formula	symmetry	case	method	remark	result	experimental value
3C-silicon carbide	-	uniaxial [001] strain of -1.5%, laterally clamped	SCAN	doubtful: the result may have an error that comes from the set-up or the analysis	me* 0.29 mₑ	unstrained SiC (zincblende, F-43m): electron mass 0.31 m_e
rhombohedral GaAlAsSb	No. 160	uniaxially strained by +1.5% along [0001]	DFT (PBE)	doubtful: the gap is so narrow that the bands may be crossed or inverted	calculated minimum direct band gap 0.133 eV	-
RuCuAl4	Cmmm	-	DFT (PBE)	-	density of states N(E) averaged over approximately EF ± 0.2 eV 0.315 states/eV per atom	-
Ge3C	P3m1	at 4 GPa	MACE-MPA-0 (machine-learned potential)	-	cell volume per atom 16 A^3/atom	-
rhombohedral scandium indium gallium oxide (ScInGa2O6)	No. 146	R3-type order, 38% pairs of dissimilar atoms	DFT (PBEsol)	-	cell volume per atom 11 A^3/atom	-
MgY4ScOs2	R-3m	-	DFT (PBE)	-	crystallographic density Dx 7.454 g/cm^3; average nearest-neighbor distance 3.049 Å; lattice constant a 5.012 Å; c 24.74 Å; average distance from the Os site to its 14 nearest neighbors 3.282 Å	-
monoclinic indium scandium oxide (InSc3O6)	No. 8	(010) in-plane biaxial strain of +1.2%	PET-MAD-S 1.6 (machine-learned potential)	-	strain energy per atom 3.441 meV per atom; average in-plane stress (σxx + σyy)/2 (tensile > 0) 3.648 GPa	-
RbNaO	P4/nmm	at 3 GPa	HSE06@PBE	-	calculated electronic band gap 2.7 eV	-
Hf4ZrCN4	R3m	+2% biaxial strain in the (0001) plane	DFT (PBE)	-	out-of-plane strain ε⊥ for the (0001) orientation -1.449 %	-
BiSbTe3	Cm	-	PBE+D3(BJ)	-	lattice constant a 15.41 Å; unit-cell edge length b 4.278 Å; c 9.655 Å; crystallographic density Dx 7.467 g/cm^3; average nearest-neighbor distance 2.944 Å; conventional unit cell angle β 94.12 degrees	-
zinc-blende boron phosphide	No. 216	-	PBE0@PBE	-	calculated minimum direct band gap 4.955 eV	BP (F-43m): smallest direct gap 4.25 eV (film, photo- and electroreflectance)
InGaSeTe	R3m	+1.5% biaxial strain in the (0001) plane	GW (G₀W₀@PBE)	doubtful: the step to a band edge, which was taken from another method's bands, may not hold here	calculated electronic band gap 0.0 eV	-
LaAgOS	P3m1	-	DFT (PBE)	-	formation energy per atom -1.7 eV atom⁻¹	-
Ge2STe	P4/mmm	-	DFT (PBE)	-	formation energy per atom -0.1 eV atom⁻¹	-
h-BN	P63/mmc	-2.25% biaxial strain in the (0001) plane	DFT (r2SCAN)	-	calculated minimum direct band gap 4.319 eV	BN (hexagonal (h-BN), P63/mmc): smallest direct gap 6.45 eV (film, doped, 300 K, photocurrent excitation spectroscopy)
rhombohedral Sn2Si3C5	No. 160	-	DFT (PBEsol)	-	lattice constant a 3.272 Å; c 40.45 Å; crystallographic density Dx 5.070 g/cm^3; average nearest-neighbor distance 1.948 Å	-